Calculated properties

Stillinger-Weber (force field) gives ZnSe in R3m (-2% biaxial strain in the (0001) plane) an average volume per atom of 22 Å3/atom. As measured, unstrained ZnSe (F-43m) has a volume of 22.76 Å³/atom (diffraction).
PET-OMAD-S (machine-learned potential) predicts that Cu2O in Pn-3m (at 8 GPa) has an average volume per atom of 12 Å3/atom. In the lab, Cu2O (Pn-3m) at ambient pressure shows a volume of 12.96 Å³/atom (diffraction).
HSE predicts that KAuO2 in C2/m has an average volume per atom of 17 Å3/atom. As measured, KAuO2 (Pmmm) has a volume of 15.75 Å³/atom (diffraction).
PET-OMat-S (machine-learned potential) gives MgCd2Se2Te in Cmc21 an average volume per atom of 31 Å3/atom.
GGA-PBEsol predicts that K2Li2SnSe4 in C2/m has an average volume per atom of 24 Å3/atom.
GGA-PBEsol predicts that Mg4SSeTe2 in P3m1 has an average volume per atom of 29 Å3/atom.
r²SCAN predicts that Y2CoGa3 in Cm has an average volume per atom of 19 Å3/atom.
optB86b-vdW predicts that PdAg7 in Fm-3m has an average volume per atom of 17 Å3/atom.
GGA-PBEsol gives W2RuAl in I4/mmm an average volume per atom of 15 Å3/atom.
mBEEF gives Nb7Au in P4/mmm an average volume per atom of 17 Å3/atom.
BEEF-vdW predicts that SnGeSSe in Pmmn (at 1.5 GPa) has an average volume per atom of 25 Å3/atom.
GGA-PBEsol gives body-centered cubic Mo an average volume per atom of 15 Å3/atom. In the lab, it shows a volume of 15.57 Å³/atom (diffraction).
GGA-PBEsol gives V3Zn6Al2Ga in C2/m (at 6 GPa) an average volume per atom of 13 Å3/atom.
r²SCAN gives Cu2GaAlS4 in I-42m an average volume per atom of 18 Å3/atom.
HSE predicts that Ba2AgAuAs2 in P-6m2 has an average volume per atom of 28 Å3/atom.
r2SCAN+rVV10 predicts that Cd2Hg3S2Te3 in R3m has an average volume per atom of 31 Å3/atom.